First-principles data

orthorhombic CsLuZr₂O₆ (space group Amm2), at 1.5 GPa by r2SCAN → calculated smallest direct gap 4.597 eV
rhombohedral MoS₂, at 2 GPa by GFN1-xTB (tight binding) (remark: doubtful: it relaxed to a cell whose proportions differ from the given one's by over 8%) → calculated smallest direct gap 1.463 eV
3C-AlN, +0.8% biaxial strain in the (110) plane by PBE → volume 10.8 Å³ per atom; vs measured: unstrained AlN (P63mc): volume 10.43 Å³/atom (diffraction)
PbSiAs2 (space group R3m) by PBE+D3(BJ) → formation energy 0.16 eV per atom
orthorhombic AuGa₃ (space group Amm2), +1.5% biaxial strain in the (001) plane by PBEsol → lattice constant a 6.073 Å, lattice constant b 2.908 Å, lattice constant c 8.074 Å, density 9.460 g/cm³, mean distance to the nearest neighbour 2.670 Å, shortest distance from Ga to its first shell of neighbours 2.663 Å
thortveitite-type In2Ge2O7 (space group C2/m), -1% uniaxial strain along [010] by PBEsol → calculated band gap 2.01 eV; vs measured: unstrained In2Ge2O7 (C2/m): band gap 4.43 eV
half-Heusler LuNiBi (space group F-43m), -1.5% biaxial strain in the (001) plane by PBEsol (remark: doubtful: the gap is so narrow that the bands may be crossed or inverted) → calculated band gap 0.06 eV
tetragonal MgCu₂ (space group I4/mmm), +3% uniaxial strain along [100] by r2SCAN+rVV10 → density of states within about 0.2 eV of the Fermi level 0.305 states/eV per atom, mean Fermi velocity 10.90 10⁵ m/s